NbWV2O8 (P2/m)
functional: PBE
calculated E$_{gap}$: 0.00 eV

Al$_{2}$GaN$_{4}$Y (C2/m)
functional: PET-OMAD-S (machine-learned potential)
bulk elastic modulus: 197 GPa

2H-SiC (P63mc), -1.5% biaxial strain in the (0001) plane
functional: PBEsol
remark: without LO-TO splitting
highest Γ-point phonon frequency: 842 cm-1
measured: unstrained SiC (3C (zinc blende), F-43m): highest zone-centre phonon = 797.5 cm⁻¹ (292 K, FTIR reflectance)

Al$_{3}$MoNiPt (Amm2), uniaxial strain ∥ [100]: +2.4%
functional: r2SCAN
density of states N(E) averaged over approximately E$_{F}$ ± 0.2 eV: 0.463 states/eV per atom
strain energy E$_{s}$: 3.094 meV atom⁻¹
tension-positive uniaxial stress: 3.418 GPa

ordered Sn$_{0.625}$Ge$_{0.375}$O (Cm)
functional: rev-vdW-DF2
electron effective mass m*: 0.38 m_0

CdPbTe$_{2}$ (R-3m)
functional: PBE
remark: doubtful
density of states N(E) averaged over approximately E$_{F}$ ± 0.2 eV: 0.098 states/eV per atom

Zr2Br3Cl5 (P1), -2% biaxial strain in the (001) plane
functional: LDA
atomic volume: 26.5 Å^3/atom

AgPtTi$_{2}$ (P4/mmm)
functional: PET-OMat-S (machine-learned potential)
E$_{f}$: -0.41 eV per atom

ordered Li$_{3}$Cd$_{0.5}$Zn$_{0.5}$ (R-3m), -2.4% biaxial strain parallel to (0001)
functional: TPSS
atomic volume: 16.7 Å^3/atom

InGa3O6 (Cm)
functional: PBEsol
atomic volume: 11.5 Å^3/atom

CuAu-I Al$_{0.5}$Ga$_{0.5}$As, +3% biaxial strain parallel to (110)
functional: HSE06
calculated E$_{gap}$: 1.28 eV

AlCuPt (P3m1)
functional: LDA (VWN)
density of states N(E) averaged over approximately E$_{F}$ ± 0.2 eV: 0.439 states/eV per atom

naquite (iron monosilicide)
functional: PBE
calculated minimum direct band gap: 0.178 eV
measured: smallest direct gap = 0.07 eV (cubic FeSi (B20), single crystal, 7 K, spectroscopic ellipsometry)

BiKO$_{6}$Ti$_{2}$ (Pmm2)
functional: MACE-MPA-0 (machine-learned potential)
E$_{f}$: -2.61 eV per atom

double perovskite strontium gallium tantalate (Fm-3m), +1% biaxial strain parallel to (110)
functional: PET-OMat-S (machine-learned potential)
lowest zone-centre optic mode frequency (negative when imaginary): -104.8 cm-1

Al$_{2}$LaO$_{6}$Sc (Imm2)
functional: PBEsol
electron effective mass m*: 1.60 m_0

Pd4Co2Si3 (Amm2)
functional: r2SCAN+rVV10
density of states N(E) averaged over approximately E$_{F}$ ± 0.2 eV: 0.370 states/eV per atom
spin polarization near the Fermi level: -43.40 %
maximum local spin moment: 1.114 μB

GdPtSn$_{2}$ (P4/mmm)
functional: MACE-MPA-0 (machine-learned potential)
E$_{f}$: -0.62 eV per atom

BiSb$_{3}$Te$_{6}$ (R3m), -3% biaxial strain parallel to (0001)
functional: PBE+D3(BJ)
a-axis length: 4.174 Å
c: 61.65 Å
density: 7.176 g cm⁻³
mean nearest-neighbour (NN) spacing: 3.023 Å
shortest center-to-vertex distance in the Bi coordination polyhedron: 3.037 Å
longest Bi bond length in the first coordination shell: 3.212 Å

TlCl (Fm-3m), +1.5% shear strain between [110] and [001]
functional: HSE06@PBE
calculated E$_{gap}$: 3.21 eV
measured: unstrained TlCl (Pm-3m): band gap = 3.2 eV (single crystal, luminescence excitation spectra)

Al$_{2}$BaTe$_{4}$ (I422)
functional: PBEsol
Voigt–Reuss–Hill shear modulus: 15.79 GPa
Hill-averaged Young's modulus: 39.37 GPa
second-order elastic constant C$_{11}$: 38.44 GPa
second-order elastic constant C$_{12}$: 16.63 GPa
second-order elastic constant C$_{13}$: 16.24 GPa

C$_{2}$HfSi (Pm)
functional: PBE
mean distance d$_{avg}$ of the 4 nearest atoms from the Hf site: 2.209 Å

AgCl$_{4}$In (C2/m)
functional: PBE+D3(BJ)
shortest center-to-vertex distance in the In coordination polyhedron: 2.477 Å
longest In bond length in the first coordination shell: 2.607 Å

BrNTi$_{2}$ (P-6m2), +2% biaxial strain parallel to (0001)
functional: PBEsol
a-axis length: 3.127 Å
c: 6.416 Å
density: 5.797 g cm⁻³
mean nearest-neighbour (NN) spacing: 2.314 Å
shortest center-to-vertex distance in the Br coordination polyhedron: 2.659 Å
longest Br bond length in the first coordination shell: 2.659 Å

ordered Hf$_{0.25}$Ti$_{0.75}$Si (Pm)
functional: MACE-MPA-0 (machine-learned potential)
atomic volume: 15.4 Å^3/atom

rhombohedral antimony, P = 4 GPa
functional: PBEsol
melting temperature: 750.5 K
measured: Sb (grey, R-3m) at ambient pressure: melting point = 630.7 °C

rock-salt SrO (Fm-3m)
functional: MACE-MPA-0 (machine-learned potential)
Voigt–Reuss–Hill shear modulus: 56.56 GPa
Hill-averaged Young's modulus: 139.2 GPa
second-order elastic constant C$_{11}$: 167.4 GPa
second-order elastic constant C$_{12}$: 45.57 GPa
second-order elastic constant C$_{44}$: 53.83 GPa
VRH Poisson's ratio: 0.231
measured: shear modulus = 58.69 GPa (rock salt, single crystal, 298 K, Hill average from single-crystal constants, ultrasonic pulse), Young's modulus = 146.9 GPa (240 K, Hill average of single-crystal elastic constants), C11 = 173 GPa, C12 = 45 GPa (ultrasonic pulse-echo), C44 = 59 GPa (cubic, single crystal, 300 K), Poisson's ratio = 0.212 (300 K, Hill average of single-crystal elastic constants)

ordered In$_{0.25}$Al$_{0.75}$As (R3m)
functional: PBE
a-axis length: 4.131 Å
c: 40.54 Å
density: 4.120 g cm⁻³
mean nearest-neighbour (NN) spacing: 2.498 Å
shortest center-to-vertex distance in the In coordination polyhedron: 2.600 Å
longest In bond length in the first coordination shell: 2.669 Å

TaMoSe2Te2 (P3m1), +2.4% biaxial strain in the (0001) plane, other dimensions held
functional: TPSS
density of states N(E) averaged over approximately E$_{F}$ ± 0.2 eV: 0.514 states/eV per atom

Al$_{2}$Cd (P-3m1)
functional: PBEsol
second-order elastic constant C$_{13}$: 57.22 GPa
second-order elastic constant C$_{33}$: 87.44 GPa
second-order elastic constant C$_{44}$: 11.80 GPa
VRH Poisson's ratio: 0.401
speed of sound (longitudinal, polycrystalline): 4.273 km/s
polycrystalline shear wave velocity: 1.740 km/s

C$_{2}$K$_{2}$Pd (P-3m1), (10-10)-plane biaxial strain: -2.25%, cell clamped out of plane
functional: PBEsol
remark: without LO-TO splitting
highest Γ-point phonon frequency: 1902 cm-1
measured: unstrained C2K2Pd (P-3m1): highest zone-centre phonon = 1850 cm⁻¹ (powder, Raman)

InGa3P4 (Cm)
functional: GFN1-xTB (tight binding)
bulk elastic modulus: 71 GPa